Calculated properties

## Si5C (space group P3m1, trigonal), B_C, sublattice concentration 1/4
vdW-DF results
remark: doubtful: it includes the strain energy of another functional's geometry
substitution energy E_sub: -0.84 eV

## Ta2O5 (space group Cmmm, orthorhombic), (010) facet, t_film = 6.6 Å
r²SCAN results
remark: doubtful: it includes the strain energy of another functional's geometry
E_surf: 0.87 J m⁻²

## InGaP2 (space group P3m1), (11-20) surface, 4.0 Å film
GGA-PBEsol results
electron affinity (EA): 3.84 eV

## PdPtTe4 (space group P-3m1, trigonal), S_Te (next to 3 Pt), sublattice concentration 1/16
GGA-PBE results
remark: doubtful: it includes the strain energy of another functional's geometry
substitution energy E_sub: 0.33 eV

## cubic perovskite RbMgF3 (space group Pm-3m), Sr substituting for Rb, 12.5% Sr
PW91 results
remark: doubtful
M_tot per cell: 0.032 μB
maximum site-projected spin moment: 0.000 μB

## orthorhombic tridymite (SiO2) (space group C222_1, orthorhombic), (110) facet, t_film = 4.4 Å
LDA results
electron affinity (EA): 3.29 eV
observed: SiO2 (amorphous): electron affinity 0.9 eV (300 K, approximate)

## Sc3AlGaN5 (space group Imm2)
PET-OMat-S (machine-learned potential) results
remark: doubtful: the cell and its end members may not have kept one structure
energy relative to the composition-weighted average of Sc3Al2N5 and Sc3Ga2N5 in their Immm forms: 3.421 meV per atom

## CuAl2 (space group Cmcm, orthorhombic), neutral V_Cu, supercell size: 36 atoms, chemical potential limit: Al-rich
GGA-PBE results
remark: doubtful: it includes the strain energy of another functional's geometry
formation energy: 0.53 eV

## PtSSe, As_S in a sheet, dopant: As, 25%
LDA+SOC results
mean density of states in a window of roughly ±0.4 eV centred on E_F: 0.434 states/eV per atom

## Pt2SSe2Te (space group P3m1, trigonal), As_S, sublattice concentration 1/4
rev-vdW-DF2 results
mean density of states in a window of roughly ±0.4 eV centred on E_F: 0.284 states/eV per atom

## MoWTe4 (space group Cm, monoclinic), two-dimensional (2D) nanosheet, N = 4 layers
r²SCAN+D3(BJ) results
remark: doubtful
electron affinity (EA): 3.95 eV

## Zn2Al5 (space group C2/m), neutral Zn interstitial, 35-atom cell, Zn-rich
rSCAN results
remark: doubtful: it includes the strain energy of another functional's geometry
formation energy: 1.20 eV

## TaAgS3 (space group Cmcm, orthorhombic), neutral Cu_i, 30-atom supercell, referenced to the pure elements
PET-OMat-S (machine-learned potential) results
formation energy: 0.60 eV

## SrAl2Si2 (space group P-3m1)
GGA-PBE results
heat of formation: -0.30 eV/atom

## MgCdZnO3 (space group P3m1), neutral O vacancy (next to 1 Cd and 3 Mg), 24-atom cell, from the pure elements
rSCAN results
remark: doubtful: it includes the strain energy of another functional's geometry
formation energy: 5.01 eV

## Sc5N4P (space group R-3m, rhombohedral), S_N (site 1 of 2), sublattice concentration 1/16
GGA-PBE results
cell parameter a: 3.282 Å
lattice constant c: 41.78 Å
⟨d_NN⟩ (dopant site, 6-fold coordination): 2.441 Å
lattice volume change on a per-atom basis: 2.403 %

## w-BN (space group P63mc), neutral B vacancy, 48-atom cell, N-rich
GGA-PBE results
formation energy: 5.44 eV

## ferroelectric TaLiO3
GGA-PBE results
calculated band gap: 3.87 eV
observed: band gap 4.8 eV

## BaAlGe (space group P-6m2), under +2.25% of biaxial strain in the (0001) plane (on the ordered crystal's own axes)
r²SCAN results
mean density of states in a window of roughly ±0.4 eV centred on E_F: 0.482 states/eV per atom

## Mg3CdSeTe3 (space group Pmm2, orthorhombic), neutral V_Mg (next to 4 Te), periodic cell with 32 atoms
GGA-PBEsol results
remark: doubtful
M_tot per cell: 0.245 μB
maximum site-projected spin moment: 0.042 μB

## TaPbS2 (space group P63/mmc), Sb substituting for Pb, 1 in 8
LDA results
remark: doubtful
substitution energy E_sub: 0.38 eV

## MoSeTe (space group Pmn2_1, orthorhombic), two-dimensional (2D) nanosheet, N = 2 layers
r²SCAN results
mean density of states in a window of roughly ±0.2 eV centred on E_F: 0.248 states/eV per atom

## hexagonal LiO (space group P6_3/mmc, hexagonal), (11-20) facet, t_film = 7.9 Å
HSE06@PBE results
calculated lowest direct bandgap: 4.040 eV
observed: bulk LiO (P63/mmc): optical gap 3.0 eV (powder, 295 K, UV/Vis diffuse reflectance)

## Pt2GeSi (space group Pm)
GGA-PBEsol results
cell parameter a: 5.666 Å
cell parameter along the b axis: 7.314 Å
lattice constant c: 6.002 Å
conventional unit cell angle β: 90.13 deg

## AlIn2PAs2 (space group P3m1, trigonal), (11-20) facet, t_film = 8.4 Å
revPBE results
electron affinity (EA): 3.80 eV

## NaTaO3 (space group R3c)
MACE-MPA-0 (machine-learned potential) results
heat of formation: -2.81 eV/atom
observed: NaTaO3 (orthorhombic perovskite, Pnma): formation enthalpy -1378 kJ/mol (powder, 298 K, oxide melt solution calorimetry with thermochemical cycle)

## NiAl2 (space group Immm)
GGA-PBE results
cell parameter a: 3.108 Å
cell parameter along the b axis: 3.263 Å
lattice constant c: 7.994 Å
mass density: 4.614 g/cm3
average nearest-neighbor distance: 2.551 Å
smallest interatomic separation: 2.534 Å

## SnSi (space group F-43m, cubic)
LDA results
average volume per atom: 26.7 A^3/atom

## beta-Si3N4 (space group P6_3/m, hexagonal), Sb_Si, sublattice concentration 1/12
GGA-PBEsol results
remark: doubtful: it includes the strain energy of another functional's geometry
substitution energy E_sub: 6.97 eV

## monoclinic CoGe (space group C2/m, monoclinic)
GGA-PBE results
mean density of states in a window of roughly ±0.2 eV centred on E_F: 0.556 states/eV per atom

## VWS4 (space group P-6m2, hexagonal), neutral Cu_i, periodic cell with 24 atoms
r²SCAN results
remark: doubtful
mean density of states in a window of roughly ±0.4 eV centred on E_F: 0.288 states/eV per atom

## zinc-blende GaAs, (110) facet, t_film = 4.0 Å
AM05 results
E_surf: 0.51 J m⁻²
observed: surface energy 0.76 J/m² ((110) face, fracture surface energy)